Computed values

Within HSE06, HfSeH2 [R3m, no. 160] (-2.25% isotropic strain within the (0001) plane) is found to have a computed smallest direct gap of 1.265 eV, an energy relative to the unstrained cell of 11.98 meV/atom and a mean in-plane stress, positive in tension of -7.470 GPa.

Within evGW0@r²SCAN, RbPbTlBr6 [P312, no. 149] (ε_biax = +1.5% in the (11-20) plane, all other strains zero) is found to have a computed smallest direct gap of 3.984 eV.

AuInTe2 [P1, no. 1] was studied in LDA, where its computed smallest direct gap equals 0.554 eV.

Within RS-DDH, Ga2Al2P3Sb [R3m, no. 160] (+6.75% [0001]/[1-100] shear strain) is found to have a computed smallest direct gap of 0.741 eV.

Within PBEsol+D3, perovskite LaLuO3 is found to have a computed smallest direct gap of 4.151 eV. Measurements on it find an optical gap of 5.6 eV (at an unstated temperature, on a single crystal).

Within HSE06, In3Ga2As2P3 [R3m] is found to have a computed smallest direct gap of 0.753 eV and a hole mass (harmonic mean over directions) of 0.155 m_e.

white P [P-1, no. 2] (pressure: 1 GPa) was studied in HSE06+D3(BJ), where its computed smallest direct gap equals 3.037 eV. When P (fibrous red phosphorus, P-1) at ambient pressure is measured, the band gap is 1.9 eV.

MgAg2SnSe4 [I-42m, no. 121] (+0.5% isotropic strain within the (100) plane) was studied in HSE06, where its computed smallest direct gap equals 1.043 eV, its energy relative to the unstrained cell equals 0.167 meV/atom and its mean in-plane stress, positive in tension equals 0.194 GPa.

HfSn2Se6 [R-3, no. 148] was studied in HSE06+D3(BJ), where its computed smallest direct gap equals 1.172 eV.

Within HSE06, LaAlO3 [Imma, no. 74] is found to have a computed smallest direct gap of 5.312 eV. In experiments on LaAlO3 (perovskite, R-3c), the band gap is 5.6 eV.

AlB2N3 [Cm, no. 8] (+2% isotropic strain within the (001) plane) was studied in AK13, where its computed smallest direct gap equals 4.123 eV.

K3Sc3Se2STe3 [Cm, no. 8] (under uniaxial strain of +1.6% in the [100] direction, other dimensions fixed) was studied in LDA, where its computed smallest direct gap equals 1.252 eV.

BeZn3S4 [R3m, no. 160] was studied in LMBJ, where its computed smallest direct gap equals 4.138 eV.

CaSc2SnO6 [R3] was studied in HSE06, where its computed smallest direct gap equals 5.385 eV.

Within B1WC, InGa3P3As [Amm2] (+1% uniaxial strain along [001], other dimensions held) is found to have a computed smallest direct gap of 1.698 eV.

MgInAlSe4 [I-4] was studied in RS-DDH, where its computed smallest direct gap equals 3.162 eV.

Within PBE0, BeHg4Se5 [I-4, no. 82] (+2% isotropic strain within the (001) plane) is found to have a computed smallest direct gap of 1.083 eV.

CsRb2MgCl5 [Immm] was studied in TASK, where its computed smallest direct gap equals 8.089 eV.

Within B3PW91, AlBN2 [P-4m2, no. 115] is found to have a computed smallest direct gap of 4.886 eV.

Within vdW-DF2, LiZn2AlSe4 [I-42m, no. 121] is found to have a computed smallest direct gap of 1.501 eV.

RbNa2As [Fm-3m, no. 225] was studied in TASK, where its computed smallest direct gap equals 2.735 eV.

NiPtAg2O4 [P2/m, no. 10] (under uniaxial strain of +3% in the [010] direction, other dimensions fixed) was studied in DSH, where its computed smallest direct gap equals 2.323 eV.

AlB4N5 [I-4m2] (-2% uniaxial strain along [110]) was studied in evGW0@r²SCAN, where its computed smallest direct gap equals 5.287 eV.

KN3 [R-3m, no. 166] was studied in DD-PBE0, where its computed smallest direct gap equals 8.054 eV.